{"compound": "YbNi4Cd(110)", "space_group": "F-43m", "method": "r2SCAN meta-GGA", "work function [eV]": 4.02}
{"compound": "Fe2Co5Si", "space_group": "Pbam", "method": "r2SCAN meta-GGA", "cell volume per atom [A^3/atom]": 11.0}
{"compound": "NdPa2O6", "space_group": "P-3m1", "method": "rev-vdW-DF2", "cell volume per atom [A^3/atom]": 13.7}
{"compound": "Sc3N2S", "space_group": "P63/mmc", "method": "r2SCAN meta-GGA", "ρph(300 K) along the best-conducting direction (r2SCAN, SOC-corrected where applicable) [uOhm cm]": 11.86}
{"compound": "arsenic selenide", "space_group": "Pnma", "method": "HSE06+D3", "formation enthalpy [eV per atom]": -0.10, "lab value": "As2Se3 (phase not stated): formation enthalpy -102.51 kJ/mol, or -0.21249 eV/atom (single crystal, 298.15 K)"}
{"compound": "SrLaMnNbO6", "space_group": "P21", "method": "r2SCAN meta-GGA", "modulus of elasticity in shear [GPa]": 64, "E-modulus [GPa]": 167}
{"compound": "Cr3GaN", "space_group": "P-4m2", "method": "r2SCAN meta-GGA", "modulus of elasticity in shear [GPa]": 68, "E-modulus [GPa]": 173}
{"compound": "Co2Si3", "space_group": "P-4c2", "method": "r2SCAN meta-GGA", "second-largest principal plasma energy ħω_p as a fraction of the largest": 1, "flat-surface solar absorptance [%]": 50, "light transmittance τv of a layer of thickness 10 nm under daylight illumination [%]": 28, "plasmonic quality factor −ε1/ε2 at 633 nm": 0.00, "reflectance at 633 nm [%]": 47, "difference in reflectivity between polarization directions at a wavelength of 633 nm [points]": 1}
{"compound": "Hf3ZrN", "space_group": "Cm", "method": "r²SCAN+rVV10", "magnetic moment [μB/atom]": 0.00}
{"compound": "Y4SbSe3", "space_group": "I4/mmm", "method": "r2SCAN meta-GGA", "photon-energy span of the optically clear window above the lowest-lying plasmon mode [eV]": 0.00, "hyperbolic bandwidth [eV]": 0.00, "C* value in CIELAB colour space": 20, "L* value": 44, "CIE a*": 17, "CIE b*": -11}
{"compound": "chalcopyrite silver aluminium sulfide", "method": "HSE06 hybrid DFT", "calculated minimum direct energy gap [eV]": 3.16, "calculated Eg (with SOC) [eV]": 3.15, "lab value": "band gap 3.13 eV (single crystal, room-temperature gap)"}
{"compound": "Ag2MgGeS4", "space_group": "P-42m", "method": "r²SCAN's bands fitted to HSE06's (with spin-orbit coupling)", "energy gap Eg of the band structure used, at the HSE06+SOC level [eV]": 1.66}
{"compound": "Mn2V3O8", "space_group": "Pca21", "method": "r²SCAN+U+rVV10", "ρ [g/cm³]": 4.55, "energy relative to competing phases [meV per atom]": 35}
{"compound": "PbTm2S4", "space_group": "Pnma", "method": "HSE06, of the electrons alone, at long wavelengths", "birefringence": 0.027, "refractive index n": 2.599}
{"compound": "NaGaGe2O6 pyroxene", "method": "HSE06 hybrid DFT", "calculated minimum direct energy gap [eV]": 5.05}
{"compound": "BaSrMgSb2", "space_group": "Cmc21", "method": "TASK", "calculated Eg^dir − Eg (TASK) [eV]": 0.17}